DFT results

| compound | space group | functional | volume [Å³ per atom] | measured |
|---|---|---|---|---|
| CoMn2O4 | Imma, No. 74 | r2SCAN+U+rVV10 | 10.7 | - |
| RhVO4 | P21, No. 4 | r2SCAN meta-GGA | 10.1 | - |
| SrCaHf2O6 | Pmn21, No. 31 | r2SCAN meta-GGA | 13.2 | - |
| CaTiN2 | P4/nmm, No. 129 | HSE06 hybrid DFT | 13.4 | CaTiN2 (Pmmn): volume 13.41 Å³/atom (293 K, diffraction) |